Benchmark for CuMn2InSe4 (I-42m)

### Lattice constant a
| source | value | notes |
|---|---|---|
| PBEsol | 5.709 Å | calculated |
| experiment | 5.811 Å | powder X-ray diffraction |

### Lattice constant c
| source | value | notes |
|---|---|---|
| PBEsol | 11.52 Å | calculated |
| experiment | 11.574 Å | powder X-ray diffraction |